Q: What does DFT-r2SCAN give for WNbTaHfC4 (Cm) (-1% [001] uniaxial strain)?
A: The average volume per atom is 11.2 Å3/atom.

Task: estimate the DFT-PBEsol result for Ta4Li3CsO12 (Im-3).
Answer: average volume per atom 11.5 Å3/atom

Task: estimate the vdW-DF2 result for FePtNiCu (I-4m2).
Answer: average volume per atom 13.9 Å3/atom

Q: What does DFT-HSE06 give for VTaHf2Ge2 (Immm)?
A: The average volume per atom is 17.3 Å3/atom.

Task: estimate the DFT-HSE06 result for ScLuC3N6 (R3).
Answer: average volume per atom 14.5 Å3/atom

Q: What does r2SCAN+D3(BJ) give for AgP2VS6 (P2/c)?
A: The average volume per atom is 20.1 Å3/atom.
When AgP2VS6 (P2/c) is measured, the volume is 20.47 Å³/atom (diffraction).

Q: What does DFT-r2SCAN give for Al4Nb2Lu (I4/mmm)?
A: The average volume per atom is 18.1 Å3/atom.

Q: What does HSE06+D3 give for C4Br6 (R-3m) (under 4.5 GPa)?
A: The average volume per atom is 21.8 Å3/atom.